Computed values

Calculations on BiInS2 [P-1] with DFT (r2SCAN) yield a volume of 27.5 Å³ per atom.

With rev-vdW-DF2, we obtain for HgP [#12] a density of 7.99 g/cm³ and an energy above competing phases of 129 meV/atom.

Calculations on CrF₆Si [#2] with r²SCAN+U (remark: the magnetic order is undecided) yield a net moment of 0.50 μB per atom.

Calculations on a (130)-oriented C₂GaNb₄ surface [#63] (slab: large) with DFT (r2SCAN) yield an adsorption energy of H by r2SCAN of -1.40 eV.

Calculations on wurtzite-stannite Cu₂MgSe₄Si with DD-r²SCANH with spin-orbit coupling yield a calculated band gap of 2.32 eV.

With r²SCAN+rVV10, we obtain for CdCl₃Rb [#62] a net moment of 0.00 μB per atom.

Calculations on a (100)-oriented AgInTe₄Zn₂ surface [#82] with DFT (r2SCAN) yield a surface energy of 0.54 J/m².

Calculations on ordered Sn₀.₈₇₅Si₀.₁₂₅O₂ [#71] with hybrid DFT (HSE06) yield a calculated band gap of 2.99 eV.

With r²SCAN+rVV10, we obtain for Sm2OSe2 [P21/c] a bulk modulus of 86 GPa.

Calculations on RuSi₃Th [#107] with DFT (r2SCAN) yield a net moment of 0.00 μB per atom.

Calculations on Sr2Sc2O5 [Ima2] with hybrid DFT (HSE06) yield a calculated least direct gap of 4.73 eV.

Calculations on In₃₁O₃₂Ru [#107] with hybrid DFT (HSE06) yield a calculated band gap of 1.22 eV.

With DFT (r2SCAN), we obtain for MgPt₅ [#65] a shear modulus of 87 GPa and a Young's modulus of 231 GPa.

With DFT (r2SCAN), we obtain for a (112)-oriented β′-NbRu surface a surface energy of 2.23 J/m².

Calculations on a Ge-for-Y substitution (GeY) in MoO₆Y₂ [#15] with the study of a defect in HSE06 (with r²SCAN's lattice and size correction) yield a defect's donor level by HSE06, below the conduction-band bottom of 0.75 eV and a defect's deepest level by HSE06, from the nearer band edge of 0.75 eV.

With DFT (r2SCAN), we obtain for CoHf₂Pd [#225] a density of 12.66 g/cm³, an energy above competing phases of 106 meV/atom, a cohesive energy of 5.83 eV/atom and a states at Fermi level of 0.72 per eV per atom.

Calculations on ordered Mg₀.₅Cd₀.₅SnP₂ [#82] with hybrid DFT (HSE06) yield an energy of formation of -0.28 eV per atom.

Calculations on AuBi₃Ni [#11] with DFT (r2SCAN) yield a volume of 25.0 Å³ per atom.

Calculations on G-phase Ge₇Ni₁₆Ti₆ with DFT (LDA) yield a volume of 11.9 Å³ per atom.

With r²SCAN+rVV10, we obtain for talc-1A (H₂Mg₃O₁₂Si₄) a bulk modulus of 58 GPa. As measured, it has a bulk modulus of 35.5 GPa (talc, isothermal, Birch-Murnaghan fit, in situ P-V-T diffraction).

With DFT (r2SCAN), we obtain for BeSnP2 [I-42d] a volume of 19.9 Å³ per atom.

With DFT (r2SCAN), we obtain for Cs₂LiO₄V [#36] a volume of 18.9 Å³ per atom. When Cs2LiO4V (Cmc21) is measured, the volume is 19.02 Å³/atom (diffraction).

With r²SCAN+rVV10, we obtain for Ag₂In₂S₅Zn [#20] a bulk modulus of 66 GPa.

With r²SCAN+D4, we obtain for HfXe15N16H16O48F32 [Cm] an energy of formation of -0.65 eV per atom.

Calculations on MnO₉Sr₃Ti₂ [#164] with DFT (r2SCAN) yield an energy of formation of -3.19 eV per atom.

Calculations on a (001)-oriented Ge₂Mn₂Sm surface [#139] with DFT (r2SCAN) yield a work function of 2.69 eV.

Calculations on H₂Mg₄NiO₆ [#164] with r²SCAN+U+rVV10 yield a shear modulus of 66 GPa and a Young's modulus of 163 GPa.

With r²SCAN+rVV10, we obtain for a (100)-oriented Se₃ThTl₂ surface [#11] a surface energy of 0.25 J/m².

With DFT (r2SCAN), we obtain for Al₈Si [#139] a shear modulus of 38 GPa and a Young's modulus of 99 GPa.

With r²SCAN+rVV10, we obtain for CGe₂Mo₂Th [#123] a volume of 16.5 Å³ per atom.

Calculations on AlCdCuTe₃ [#20] with r²SCAN+rVV10 yield an energy of formation of -0.42 eV per atom.

Calculations on Ca8La8CuCo7Nb8O48 [P1] with r²SCAN+U yield a density of 5.72 g/cm³ and an energy above competing phases of 7 meV/atom.